{"formula": "tetragonal MnPtZn2", "sg": "I4/mmm", "case": "at a pressure of 3 GPa", "xc": "OFR2", "magnetic moment [μB per atom]": 0.93}
{"formula": "triclinic Li2HPSe4", "sg": "P1", "xc": "evGW@r2SCAN", "calculated band gap [eV]": 3.76}
{"formula": "rhombohedral Sn3S2SeTe3", "sg": "R3", "xc": "rev-vdW-DF2", "volume [Å³ per atom]": 27.8}
{"formula": "Ti3ZrO", "sg": "Pm-3m", "xc": "GGA-PBEsol", "remark": "without LO-TO splitting", "highest zone-center phonon [cm⁻¹]": 507}
{"formula": "L12 CrPt3", "sg": "Pm-3m", "xc": "CHGNet 0.3.0 (machine-learned potential)", "volume [Å³ per atom]": 15.1, "experiment": "volume = 14.52 Å³/atom (diffraction)"}
{"formula": "Sn3Sb2Se6", "sg": "P-31m", "case": "+0.75% shear strain between [11-20] and [0001]", "xc": "GGA-PBEsol", "calculated band gap [eV]": 0.00}
{"formula": "rhombohedral LaRu2FeO6", "sg": "R3", "xc": "PET-OMat-S (machine-learned potential)", "lowest optical phonon at the zone centre (negative if imaginary) [cm⁻¹]": 80.17}
{"formula": "C5H5NO3", "sg": "Pnma", "case": "at 1 GPa", "xc": "mBJ", "calculated smallest direct gap [eV]": 4.544}
{"formula": "rhombohedral SrBi2TiO6", "sg": "R3", "case": "at a pressure of 3 GPa", "xc": "r²SCAN", "hole mass (harmonic mean over directions) [m_e]": 2.649}
{"formula": "Ni2PtAl3", "sg": "P3m1", "case": "+0.5% biaxial strain in the (10-10) plane", "xc": "GGA-PBEsol", "volume [Å³ per atom]": 13.4}
{"formula": "antiperovskite Sc3InN", "case": "(111)-plane biaxial strain: +2.4%", "xc": "GGA-PBEsol", "density of states within about 0.2 eV of the Fermi level [states/eV per atom]": 0.489, "energy relative to the unstrained cell [meV/atom]": 15.04, "mean in-plane stress, positive in tension [GPa]": 5.717}
{"formula": "monoclinic HfZr2NbTe8", "sg": "C2/m", "xc": "DFT-LDA", "density of states within about 0.4 eV of the Fermi level [states/eV per atom]": 0.478}
{"formula": "rhombohedral PtAuAg2", "sg": "R-3m", "xc": "GGA-PBEsol", "volume [Å³ per atom]": 16.2}
{"formula": "Hf4ZrS6Se4", "sg": "P3m1", "case": "at 2 GPa", "xc": "HSE06+D3", "volume [Å³ per atom]": 22.4}
{"formula": "trigonal Ge4SiC", "sg": "P3m1", "case": "(0001)-plane biaxial strain: -3%", "xc": "PET-MAD-S 1.6 (machine-learned potential)", "energy relative to the unstrained cell [meV/atom]": 18.34, "mean in-plane stress, positive in tension [GPa]": -5.491}
{"formula": "cubic HfPdCdAl", "sg": "F-43m", "xc": "MACE-MPA-0 (machine-learned potential)", "remark": "without LO-TO splitting", "highest zone-center phonon [cm⁻¹]": 220}
{"formula": "W2Mo2SSe7", "sg": "P3m1", "case": "+1.5% biaxial strain in the (0001) plane, other dimensions held", "xc": "rev-vdW-DF2", "electron effective mass [electron masses]": 0.69}
{"formula": "Pt4Ni4Ga", "sg": "I4/mmm", "xc": "WC", "density of states within about 0.2 eV of the Fermi level [states/eV per atom]": 1.215, "spin polarisation near the Fermi level [%]": -19.09, "largest spin moment on one atom [μB]": 0.347}
{"formula": "ScTa5", "sg": "C2/m", "xc": "HSE", "formation energy [eV per atom]": 0.13}
{"formula": "monoclinic Cs2KHS2O8", "sg": "C2/m", "xc": "r2SCAN+D3(BJ)-ATM", "formation energy [eV per atom]": -1.90}
{"formula": "tetragonal ordered SrYO2I0.5Br0.5", "sg": "P4mm", "xc": "GGA-PBEsol", "formation energy [eV per atom]": -2.92}
{"formula": "In2SnGeGa2Se6", "sg": "Amm2", "xc": "GGA-PBEsol", "density of states within about 0.4 eV of the Fermi level [states/eV per atom]": 0.362}
{"formula": "orthorhombic CrCo2B4", "sg": "Immm", "xc": "PET-OMat-S (machine-learned potential)", "bulk modulus [GPa]": 305}
{"formula": "tetragonal Au4Cu3Li", "sg": "I4/mmm", "xc": "r²SCAN", "bulk modulus [GPa]": 131}